With PBEsol, we obtain for Mn2Au in I4/mmm (remark: not the ground state) a volumetric mass density of 11.75 g/cm^3, a mean distance to the closest neighbouring atom of 2.662 Å, a length of lattice vector a of 2.789 Å, a unit cell dimension c of 11.15 Å and a mean Mn-site bond distance (CN = 12) of 2.721 Å. Experimentally, it has a = 3.328, c = 8.539 Å. With PBE, we obtain for LaAl2BO6 in R32 a volumetric mass density of 4.820 g/cm^3, a mean distance to the closest neighbouring atom of 1.715 Å, a length of lattice vector a of 5.034 Å, a unit cell dimension c of 14.12 Å and a mean Al-site bond distance (CN = 3) of 1.814 Å. Calculations on HfVSn2S8 in C2/m with PBEsol yield a volumetric mass density of 4.586 g/cm^3, a mean distance to the closest neighbouring atom of 2.449 Å, a length of lattice vector a of 12.24 Å, a unit cell dimension b of 7.341 Å, a unit cell dimension c of 6.936 Å and a conventional unit cell angle β of 122.8 degrees. With PBE, we obtain for CdZn2Se3 in P3m1 a volumetric mass density of 5.215 g/cm^3, a mean distance to the closest neighbouring atom of 2.509 Å, a length of lattice vector a of 4.150 Å, a unit cell dimension c of 10.25 Å and a mean Se-site bond distance (CN = 4) of 2.551 Å. Calculations on SnTiO4 in P63 with PBEsol yield a volumetric mass density of 2.573 g/cm^3, a mean distance to the closest neighbouring atom of 1.820 Å, a length of lattice vector a of 5.875 Å, a unit cell dimension c of 9.955 Å and a mean Sn-site bond distance (CN = 4) of 1.934 Å. With r2SCAN, we obtain for LaFe2Ge2 in I4/mmm a volumetric mass density of 7.668 g/cm^3, a mean distance to the closest neighbouring atom of 2.510 Å, a length of lattice vector a of 4.122 Å, a unit cell dimension c of 10.09 Å and a mean Fe-site bond distance (CN = 4) of 2.323 Å. When LaFe2Ge2 (I4/mmm) is measured, a = 4.11, c = 10.581 Å (CeAl2Ga2 type). With PBE, we obtain for Rb5LiS6 in Amm2 a volumetric mass density of 2.484 g/cm^3, a mean distance to the closest neighbouring atom of 2.649 Å, a length of lattice vector a of 6.141 Å, a unit cell dimension b of 15.79 Å, a unit cell dimension c of 8.640 Å and a mean Rb-site bond distance (CN = 6) of 3.373 Å. Calculations on Mg14ZnSn in Amm2 with PBE yield a volumetric mass density of 2.432 g/cm^3, a mean distance to the closest neighbouring atom of 3.115 Å, a length of lattice vector a of 10.24 Å, a unit cell dimension b of 6.373 Å, a unit cell dimension c of 10.98 Å and a mean Sn-site bond distance (CN = 12) of 3.154 Å. Calculations on RuCoAgAl in F-43m with PBE yield a volumetric mass density of 8.672 g/cm^3, a mean distance to the closest neighbouring atom of 2.637 Å, a length of lattice vector a of 6.090 Å and a mean Co-site bond distance (CN = 8) of 2.637 Å. Calculations on Mn3Zn in I4/mmm with PBEsol (remark: doubtful) yield a volumetric mass density of 8.089 g/cm^3. With r2SCAN, we obtain for CdSiO3 in C2/m a volumetric mass density of 5.837 g/cm^3, a mean distance to the closest neighbouring atom of 1.808 Å, a length of lattice vector a of 11.61 Å, a unit cell dimension b of 2.871 Å, a unit cell dimension c of 6.711 Å and a conventional unit cell angle β of 106.5 degrees. Measurements on CdSiO3 (rhombic) find a density of 4.93 g/cm³. With PBE, we obtain for Ta3SbS10 in Pm a volumetric mass density of 4.217 g/cm^3, a mean distance to the closest neighbouring atom of 2.353 Å, a length of lattice vector a of 6.209 Å, a unit cell dimension b of 3.971 Å, a unit cell dimension c of 15.85 Å and a conventional unit cell angle β of 96.84 degrees. Calculations on Cu2ZnTiSe4 in I-42m with r2SCAN yield a volumetric mass density of 5.252 g/cm^3, a mean distance to the closest neighbouring atom of 2.418 Å, a length of lattice vector a of 5.631 Å, a unit cell dimension c of 11.09 Å and a mean Ti-site bond distance (CN = 4) of 2.422 Å. With PBE, we obtain for GaScN2 in Cm a volumetric mass density of 4.504 g/cm^3, a mean distance to the closest neighbouring atom of 2.011 Å, a length of lattice vector a of 11.08 Å, a unit cell dimension b of 3.334 Å, a unit cell dimension c of 5.788 Å and a conventional unit cell angle β of 100.2 degrees. Calculations on InBi in P4/mmm with PBEsol yield a volumetric mass density of 9.393 g/cm^3, a mean distance to the closest neighbouring atom of 3.400 Å, a length of lattice vector a of 3.400 Å, a unit cell dimension c of 4.953 Å and a mean Bi-site bond distance (CN = 14) of 3.630 Å. Calculations on Pb2TiSnO6 in Fm-3m (-1% uniaxial strain along [110]) with PBEsol yield a volumetric mass density of 8.826 g/cm^3, a mean distance to the closest neighbouring atom of 2.119 Å, a minimum distance from O to its nearest neighbors of 1.945 Å, a distance from oxygen to the furthest atom in its first coordination sphere of 2.051 Å and a mean transverse strain ε_trans of 0.403 %.